At the r2SCAN+SOC level, SrCu2Si (P63/mmc) (on the lattice of CaCu2Si) shows a mean density of states in a window of roughly ±0.2 eV centred on E$_F$ of 0.303 states/eV per atom.
At the r²SCAN level, FeNi$_3$ (I4/mmm) shows an average volume per atom of 10.8 Å3/atom. In the lab, FeNi3 (Pm-3m) shows a volume of 11.14 Å³/atom (diffraction).
At the PET-MAD-S 1.6 (machine-learned potential) level, Ca$_2$YZn$_3$ (P4/mmm) (remark: without LO-TO splitting) shows an ω$_{max}$(Γ) of 175 1/cm.
At the GW (G₀W₀@r2SCAN) level, Li$_3$BrICl (Cc) ((100)-plane biaxial strain: +1.5%, cell clamped out of plane) shows a computed band gap of 6.98 eV.
At the PBEsol level, Ti$_4$Cu (I4/mmm) shows a formation energy per atom of -0.05 eV/atom.
According to MGGAC, Hf$_2$NbRh$_6$Zn$_3$ (Immm) has a mean density of states in a window of roughly ±0.4 eV centred on E$_F$ of 0.434 states/eV per atom.
According to HSE06, B19 MoRh (Pmma) (+1.5% shear strain between [100] and [001]) has a mean density of states in a window of roughly ±0.2 eV centred on E$_F$ of 0.568 states/eV per atom, an average Fermi velocity of 6.484 10⁵ m/s, a total energy per atom referenced to zero strain of -2.836 meV atom⁻¹ and a shear stress τ of 0.245 GPa.
At the AM05 level, NbMo$_5$PtAg (Pmm2) shows a computed band gap of 0.00 eV.
According to PBEsol, Ag$_2$Si (Immm) has an average volume per atom of 16.0 Å3/atom.
At the r²SCAN level, Ba$_3$Sc$_4$O$_9$ (R-3) (+1.5% (11-20) biaxial strain) shows an average volume per atom of 14.7 Å3/atom.
At the PBEsol+D3(BJ) level, Ca$_2$SiGeO$_6$ (Fm-3m) shows a computed lowest direct band-gap energy E$_{dir}$ of 1.955 eV.
At the HSE06 level, elpasolite K$_2$LiAlH$_6$ shows a computed band gap of 3.51 eV.
According to PET-MAD-S 1.6 (machine-learned potential), Ag$_2$GaTlO$_4$ (P-3m1) has a K$_0$ of 122 GPa.
At the LDA level, Cd$_2$Hg$_2$SeTe$_3$ (R3m) (remark: without LO-TO splitting) shows an ω$_{max}$(Γ) of 188 1/cm.
At the rVV10 level, ClF (P2$_1$/c) (external pressure of 3 GPa) shows a lowest ω$_{opt}$(Γ) (< 0 if imaginary) of 73.99 1/cm.
At the rev-vdW-DF2 level, Hf3FeCo2Pt6 (C2/m) (remark: doubtful: it includes the strain energy of another functional's geometry) shows a formation energy per atom of -0.83 eV/atom.
According to HSE06, LuScB2O6 (R-3) (+0.5% uniaxial strain along [0001]) has a lattice constant a of 4.829 angstrom, a unit-cell parameter c of 15.89 angstrom, a density of 5.239 g/cm^3, a mean NN distance of 1.537 angstrom, a shortest Sc–X distance (X in the first shell) of 2.123 angstrom and a largest Sc–ligand distance in the first coordination shell of 2.123 angstrom.
At the PBEsol level, SnGeSi (P-3m1) (+4.5% (0001) biaxial strain) shows a computed band gap of 0.00 eV.
At the PBEsol level, HfZrN$_2$O (I4mm) shows an ε$_s$ of 13.9.
According to PBEsol, Nb$_5$Ni (Cmmm) has a lowest ω$_{opt}$(Γ) (< 0 if imaginary) of 99.86 1/cm.
According to r²SCAN, CsZn4BiAs2 (P4/mmm, #123) (uniaxial strain ∥ [001]: +2%) has a lowest ω$_{opt}$(Γ) (< 0 if imaginary) of -41.43 1/cm.
At the LDA level, Pb$_5$Ge$_2$Si$_3$ (R3m) shows a mean density of states in a window of roughly ±0.2 eV centred on E$_F$ of 0.440 states/eV per atom.
At the HSE06 level, Ti2NbV2Fe (C2/m) (-4.5% biaxial strain in the (100) plane) shows a computed band gap of 0.00 eV.
According to r2SCAN+rVV10, MnAu$_2$ (I4/mmm) has a mean density of states in a window of roughly ±0.4 eV centred on E$_F$ of 0.308 states/eV per atom, a spin polarisation near the Fermi level of -10.99 % and a largest single-site spin moment (m$_{max}$) of 4.197 μ_B. Experiment gives MnAu2 (I4/mmm) an ordered moment of 3.04 μB (tetragonal, for Mn, 290 K).